Simulation summary

With PBEsol, we obtain for monoclinic GeSi2N4 (space group No. 6) a length of lattice vector a of 7.739 Å, a b lattice parameter of 2.967 Å, a lattice parameter c of 7.768 Å and an angle β between the conventional lattice vectors a and c of 119.7 deg. With PBEsol, we obtain for Te on the I site (4-fold site) in tetragonal Na4BaS2I2 (space group No. 123) (Te doping level: 12.5%) a length of lattice vector a of 5.114 Å, a lattice parameter c of 11.52 Å, an avg. dopant–NN distance (4 neighbors) of 3.538 Å and an atomic volume change ΔΩ/Ω0 of -0.495 %. Calculations on trigonal ordered Cd0.5Zn0.5S0.5Se0.5 (space group No. 156) with PBE yield a length of lattice vector a of 4.106 Å and a lattice parameter c of 13.59 Å. Calculations on monoclinic Zr2Nb3SiCN3 (space group No. 8) with PBEsol yield a length of lattice vector a of 10.67 Å, a b lattice parameter of 3.150 Å and a lattice parameter c of 8.719 Å. With PBE+D3(BJ), we obtain for Bi on the S site (site 4 of 5) in trigonal Hf3S5Se (space group No. 156) (Bi doping level: 5%) a length of lattice vector a of 3.611 Å, a lattice parameter c of 17.83 Å, an avg. dopant–NN distance (3 neighbors) of 2.987 Å and an atomic volume change ΔΩ/Ω0 of 1.878 %. With PBEsol, we obtain for Bi on the Pb site in orthorhombic ScPb2TaO6 (space group No. 38) (substitution level 1/6) a length of lattice vector a of 8.202 Å, a b lattice parameter of 5.747 Å, a lattice parameter c of 5.721 Å, an avg. dopant–NN distance (3 neighbors) of 2.282 Å and an atomic volume change ΔΩ/Ω0 of -0.865 %. Calculations on AlGa2As3 (space group I-4m2) with PBE yield a length of lattice vector a of 4.077 Å and a lattice parameter c of 17.23 Å. Calculations on hexagonal lanthanum oxide (space group No. 164) (+1.5% biaxial strain in the (0001) plane) with PBEsol yield a length of lattice vector a of 3.963 Å and a lattice parameter c of 5.937 Å. When unstrained La2O3 (La2O3 type, P-3m1) is measured, a = 3.95, c = 6.15 Å. Calculations on tetragonal Si5C (space group No. 119) with r2SCAN yield a length of lattice vector a of 3.579 Å and a lattice parameter c of 15.42 Å. With PBEsol, we obtain for wurtzite AlAs (space group P63mc) a length of lattice vector a of 4.008 Å, a lattice parameter c of 6.588 Å, a mass density of 3.692 g/cm^3, an average nearest-neighbour interatomic distance of 2.457 Å and a min. internuclear distance of 2.457 Å. In the lab, AlAs (phase not stated) shows a density of 3760 kg/m³ (4 K). Calculations on ThAgPO (space group P4/nmm) with r2SCAN yield a length of lattice vector a of 3.973 Å, a lattice parameter c of 8.842 Å, a mass density of 9.206 g/cm^3, an average nearest-neighbour interatomic distance of 2.535 Å and a min. internuclear distance of 2.405 Å. In experiments on ThAgPO (P4/nmm), a = 3.966, c = 8.786 Å. Calculations on Fe on the Ni site (site 1 of 2) in tetragonal CoNi3Si8 (space group No. 123) (substitution level 1/12) with PBE yield a length of lattice vector a of 3.815 Å, a lattice parameter c of 10.81 Å, an avg. dopant–NN distance (8 neighbors) of 2.313 Å and an atomic volume change ΔΩ/Ω0 of -0.640 %. Calculations on hexagonal MoNbS2Se2 (space group No. 187) with PBE+D3(BJ) yield a length of lattice vector a of 3.290 Å and a lattice parameter c of 12.21 Å. With PBE, we obtain for tetragonal ZrSnO4 (space group No. 141) a length of lattice vector a of 6.861 Å, a lattice parameter c of 6.890 Å, a mass density of 5.610 g/cm^3, an average nearest-neighbour interatomic distance of 1.988 Å and a mean interatomic distance between tin and its 4 nearest neighbouring atoms of 1.959 Å. With LDA, we obtain for trigonal ordered In0.5Al0.5As0.5Sb0.5 (space group No. 156) a length of lattice vector a of 4.252 Å, a lattice parameter c of 7.067 Å, a mass density of 5.080 g/cm^3, an average nearest-neighbour interatomic distance of 2.585 Å and a min. internuclear distance of 2.545 Å. Calculations on Al on the Zn site (site 3 of 3) in trigonal CdHg2Zn3Te6 (space group No. 156) (substitution level 1/9) with LDA yield a length of lattice vector a of 4.422 Å, a lattice parameter c of 21.62 Å, an avg. dopant–NN distance (4 neighbors) of 2.692 Å and an atomic volume change ΔΩ/Ω0 of 1.024 %. With PBE+D3(BJ), we obtain for triclinic HfSn4S7Se3 (space group No. 1) a length of lattice vector a of 3.703 Å, a b lattice parameter of 8.656 Å and a lattice parameter c of 11.53 Å. With PBEsol, we obtain for orthorhombic aluminum antimonide (space group No. 36) (+0.5% biaxial strain in the (11-20) plane) a length of lattice vector a of 4.334 Å, a b lattice parameter of 7.570 Å and a lattice parameter c of 7.196 Å. Calculations on Pt on the Ru site in rhombohedral IrRu (space group No. 166) (substitution level 1/16) with PBEsol yield a length of lattice vector a of 2.686 Å, a lattice parameter c of 13.21 Å, an avg. dopant–NN distance (12 neighbors) of 2.711 Å and an atomic volume change ΔΩ/Ω0 of 0.330 %. Calculations on rhombohedral MnBiInTe4 (space group No. 160) with PBE+D3(BJ) yield a length of lattice vector a of 4.196 Å, a lattice parameter c of 40.16 Å, a mass density of 7.233 g/cm^3, an average nearest-neighbour interatomic distance of 2.910 Å and an average spacing between adjacent layers of 13.39 Å. With PBE, we obtain for Ga on the Si site in willemite-II silicon nitride (Ga doping level: 8.33%) a length of lattice vector a of 6.536 Å, an avg. dopant–NN distance (4 neighbors) of 1.919 Å and an atomic volume change ΔΩ/Ω0 of 2.244 %. Calculations on W on the Mo site in orthorhombic molybdenum mononitride (space group No. 38) (doped with 12.5% tungsten and biaxially strained by -3% in the (10-10) plane) with PBEsol yield a length of lattice vector a of 2.741 Å, a b lattice parameter of 2.759 Å, a lattice parameter c of 5.041 Å, an avg. dopant–NN distance (6 neighbors) of 2.119 Å and an atomic volume change ΔΩ/Ω0 of 0.127 %. With PBE+D3(BJ), we obtain for Hf3S4Se2 (space group Cm) a length of lattice vector a of 13.33 Å, a b lattice parameter of 3.644 Å, a lattice parameter c of 8.621 Å, a mass density of 6.742 g/cm^3, an average nearest-neighbour interatomic distance of 2.562 Å and an angle β between the conventional lattice vectors a and c of 104.8 deg. With PBEsol, we obtain for rhombohedral Ga4Al12SiN15 (space group No. 160) a length of lattice vector a of 12.68 Å and a lattice parameter c of 7.772 Å. Calculations on monoclinic LiSbS2 (space group No. 15) with PBEsol yield a length of lattice vector a of 7.590 Å, a b lattice parameter of 7.597 Å and a lattice parameter c of 6.648 Å. As measured, it has a = 8.021, b = 7.924, c = 6.699 Å (293 K, powder X-ray diffraction, on the paper's own axes). Calculations on a freestanding sheet of ordered W0.5Mo0.5Te2 with PBEsol yield a length of lattice vector a of 3.494 Å, a b lattice parameter of 6.052 Å, an average nearest-neighbour interatomic distance of 2.708 Å, a separation of the outermost nuclei along the surface normal of 3.618 Å and a mean interatomic distance between tellurium and its 3 nearest neighbouring atoms of 2.709 Å. Calculations on V substituting for Ti in HfTi2N3 (space group P-3m1) (1 in 8) with PBEsol yield a length of lattice vector a of 3.055 Å, a lattice parameter c of 7.390 Å, an avg. dopant–NN distance (6 neighbors) of 2.127 Å and an atomic volume change ΔΩ/Ω0 of -0.697 %. With PBE, we obtain for Al on the Si site (site 3 of 3) in 6H-silicon carbide (space group No. 186) (substitution level 1/24) a length of lattice vector a of 3.099 Å, a lattice parameter c of 15.25 Å, an avg. dopant–NN distance (4 neighbors) of 1.987 Å and an atomic volume change ΔΩ/Ω0 of 0.677 %. With PBE, we obtain for Pd substituting for Ni in RuNi (space group R-3m) (1 in 16) a length of lattice vector a of 2.624 Å, a lattice parameter c of 12.70 Å, an avg. dopant–NN distance (12 neighbors) of 2.657 Å and an atomic volume change ΔΩ/Ω0 of 1.017 %. Calculations on Si substituting for As in AuCu2AsS4 (space group P-42m) (1 in 4) with PBEsol yield a length of lattice vector a of 5.388 Å, a lattice parameter c of 5.194 Å, an avg. dopant–NN distance (4 neighbors) of 2.171 Å and an atomic volume change ΔΩ/Ω0 of -1.600 %. With PBEsol, we obtain for monoclinic ScGe2NbTe8 (space group No. 8) a length of lattice vector a of 16.00 Å, a b lattice parameter of 3.852 Å, a lattice parameter c of 10.83 Å, a mass density of 6.491 g/cm^3, an average nearest-neighbour interatomic distance of 2.723 Å and an angle β between the conventional lattice vectors a and c of 90.01 deg. Calculations on Cd on the Ag site (site 8 of 9) in tetragonal Mg3Ag13 (space group No. 99) (substitution level 1/26) with PBEsol yield a length of lattice vector a of 4.075 Å, a lattice parameter c of 16.34 Å, an avg. dopant–NN distance (12 neighbors) of 2.919 Å and an atomic volume change ΔΩ/Ω0 of 0.659 %.